Simulation summary

MEAM (force field) predicts that V7Co [I4/mmm, #139] has a mean atomic volume of 13.3 Å3/atom. DFT (PBEsol) gives Zr7TiO4 [P3m1, #156] a mean atomic volume of 15.3 Å3/atom. r2SCAN+SOC gives Y2PoTe [P4/mmm, #123] a mean atomic volume of 30.5 Å3/atom. DFT (PBEsol) gives RbK3Ga4H4 [Pm, #6] a mean atomic volume of 21.8 Å3/atom. r2SCAN meta-GGA gives TiRh2Sn [Immm, #71] a mean atomic volume of 15.5 Å3/atom. PET-OMat-S (machine-learned potential) predicts that MnAl [P4/mmm, #123] has a mean atomic volume of 13.3 Å3/atom. r2SCAN meta-GGA predicts that Sr3MgIn2 [P4/mmm, #123] has a mean atomic volume of 34.5 Å3/atom. PET-OMat-S (machine-learned potential) gives Nb2MoGe6 [C222] a mean atomic volume of 16.2 Å3/atom. PET-OMAD-S (machine-learned potential) predicts that CaRhBi [Pnma, #62] has a mean atomic volume of 22.5 Å3/atom. r2SCAN+SOC predicts that Zr4NbGa3 [I4/mcm] has a mean atomic volume of 19.2 Å3/atom. r2SCAN meta-GGA gives SrZnO2 [R-3m] a mean atomic volume of 18.9 Å3/atom. In experiments on SrZnO2 (Pnma), the volume is 13.90 Å³/atom (diffraction). BEEF-vdW gives La2Ir2ZnPd [C2/m] a mean atomic volume of 20.0 Å3/atom.